First-principles data

formula; space group; system; method; remark; result; expt.
Ga1 Hf1 Sb2 Zr5; Amm2; under biaxial strain of -1% in the (001) plane; GGA-PBEsol; -; "density of electronic states g(E) within roughly 0.2 eV on either side of the Fermi level 0.337 states/eV per atom; energy difference ΔE with respect to the unstrained lattice 2.919 meV atom⁻¹; mean in-plane stress σ_∥ (positive = tensile) -2.216 GPa"; -
MgCuO2; Cmme; -; GGA-PBEsol; -; ΔH_f -1.65 eV/atom; -
Al4 Co1 Ir5; P4/mmm; under biaxial strain of +0.5% in the (001) plane; MACE-MPA-0 (machine-learned potential); -; "energy difference ΔE with respect to the unstrained lattice 0.565 meV atom⁻¹; mean in-plane stress σ_∥ (positive = tensile) 1.296 GPa"; -
Al2 Ba1 Ga2 O7; R32; -; GGA-PBEsol; -; volume per atom 18.0 Å3/atom; -
Co2 Ta1 Ti1; Pmmm; P4/mmm-ordered; EAM (force field); -; total energy with respect to the Pmmm-ordered phase 12.13 meV atom⁻¹; -
SrCaFeGeO6; F-43m; on the lattice of SrCaFeSnO6; BEEF-vdW; -; "density of electronic states g(E) within roughly 0.2 eV on either side of the Fermi level 0.267 states/eV per atom; DOS spin polarization near E_F 43.84 %; maximum spin magnetic moment on a single atom 3.315 Bohr magnetons"; -
β-tin selenide; -; -; HISS; -; calculated lowest direct bandgap 0.899 eV; SnSe (Pnma): smallest direct gap 1.3 eV (bulk)
ordered CdS0.2Se0.2Te0.6; Cm; under biaxial strain of +3% in the (001) plane; PET-OMat-S (machine-learned potential); -; volume per atom 33.4 Å3/atom; -
lead metaantimonate (PbSb2O6); P-31m; external pressure of 7.5 GPa; GGA-PBEsol; -; "length of lattice vector a 5.288 Å; cell length c 5.084 Å; crystal density 7.373 g/cm^3; average nearest-neighbor distance 2.045 Å"; PbSb2O6 (PbSb2O6 type, P-31m) at ambient pressure: a = 5.3, c = 5.37 Å
Ag2 Cl6 K1 P1; R3; +3% biaxial strain in (0001), no Poisson relaxation; r²SCAN50; -; calculated energy band gap 6.81 eV; -
Mn1 P1 Rh1; P-62m; -; r²SCAN; -; net magnetic moment μ 1.09 μ_B/atom; saturation moment per atom 1 μB (4.2 K, magnetization)
Hf3 N1 Si2; P-3m1; -; r²SCAN; doubtful: it relaxed to a cell whose proportions differ from the given one's by over 8%; ΔH_f -0.81 eV/atom; -
IrTl2SbO8; Cmmm; -; MACE-MPA-0 (machine-learned potential); -; lowest ω_opt(Γ) (< 0 if imaginary) 47.28 cm-1; -
As1 Cs2 Tl1; Amm2; -; GGA-PBEsol; -; lowest ω_opt(Γ) (< 0 if imaginary) 32.07 cm-1; -
Cu1 Hf1 Pd1; I4mm; -1.5% biaxial strain in (110), no Poisson relaxation; MVS; -; calculated energy band gap 0.00 eV; -
ZrP2O6Cl2; P-3m1; -; HSE06+D3(BJ); -; volume per atom 15.7 Å3/atom; -
Al2 Ga1 Pd3 Zr3; Amm2; Amm2 ordered phase, 33% dissimilar pairs; GGA-PBEsol; -; volume per atom 17.3 Å3/atom; -
Ba2 O6 Sn1 Ti1; P4/mmm; -; GW (G₀W₀@PBE); -; calculated energy band gap 3.40 eV; -
LuBiO2; R-3m; -; HSE; doubtful: it includes the strain energy of another functional's geometry; ΔH_f -2.46 eV/atom; -
Sr2CuF6; Cmce; -; B1WC; -; maximum spin magnetic moment on a single atom 0.764 Bohr magnetons; -
Cl1 I1 Sn1; Pnma; -; LDA; -; bulk modulus B_0 22 GPa; -
Al2 Co7 Ni1; P3m1; external pressure of 20 GPa; EV93; -; net magnetic moment μ 0.95 μ_B/atom; -
Au4 La1 Sn4 Sr1; P4mm; -; LDA; doubtful: it includes the strain energy of another functional's geometry; ΔH_f -0.66 eV/atom; -
Fe2 Ru1 V1; P4/mmm; -; LDA; -; "density of electronic states g(E) within roughly 0.2 eV on either side of the Fermi level 1.219 states/eV per atom; Fermi velocity averaged over the Fermi surface 3.559 10⁵ m/s; DOS spin polarization near E_F -22.38 %; maximum spin magnetic moment on a single atom 0.835 Bohr magnetons"; -
Hf4 N3; R-3m; under biaxial strain of -3% in the (0001) plane; MACE-MPA-0 (machine-learned potential); -; volume per atom 12.8 Å3/atom; -
Ge3 Sr1 Zn4; P4/mmm; -; r²SCAN; -; "C33 102.6 GPa; C44 42.06 GPa; Poisson's ratio (Voigt–Reuss–Hill average) 0.304; polycrystalline longitudinal sound velocity 4.207 km s⁻¹; transverse wave speed c_T in a polycrystalline solid 2.233 km s⁻¹; Debye temperature (elastic) 277.2 K"; -
Ga1 Na1 Te2; Cccm; -; HSE; doubtful; hole effective mass m_h* harmonically averaged over directions 0.532 m_0; -
Ca1 Fe1 P2 Rh1; I-4m2; -; r²SCAN; -; density of electronic states g(E) within roughly 0.2 eV on either side of the Fermi level 0.371 states/eV per atom; -
Cs1 Ga1 Hg2 Te4; I222; -; r²SCAN; -; m_e* 0.24 m_0; -
Pt3 Sn1 Te8; P2/m; -; r²SCAN; -; volume per atom 27.9 Å3/atom; -
As1 B2 Ga2 In2 Sb5; Pmm2; external pressure of 1.5 GPa; GGA-PBEsol; -; volume per atom 24.8 Å3/atom; -
Cu7 Ru1; Fm-3m; -; GFN1-xTB (tight binding); -; "Voigt–Reuss–Hill shear modulus 22.13 GPa; VRH Young's modulus 61.11 GPa; C11 100.6 GPa; C12 77.96 GPa; C44 34.62 GPa; Poisson's ratio (Voigt–Reuss–Hill average) 0.381"; -